Calculated properties

Crystal	Symmetry	System	Method	Theoretical bandgap energy [eV]	experiment
CeFeCoP2	I-4m2	-	GGA-PBE	0.0	-
ordered In0.5Ga0.5N	No. 6	-	LDA	0.5	In0.5Ga0.5N (alloy, wurtzite, P63mc): band gap 1.75 eV (film, 295 K, optical absorption)
ZnO (zinc monoxide)	-	(10-10) slab, about 8 Å thick	AM05	1.2	-
β-trisilicon tetranitride(0001) surface	-	7.3 Å film	HSE06@PBE	3.3	bulk Si3N4 (amorphous): band gap 5.0 eV (298 K)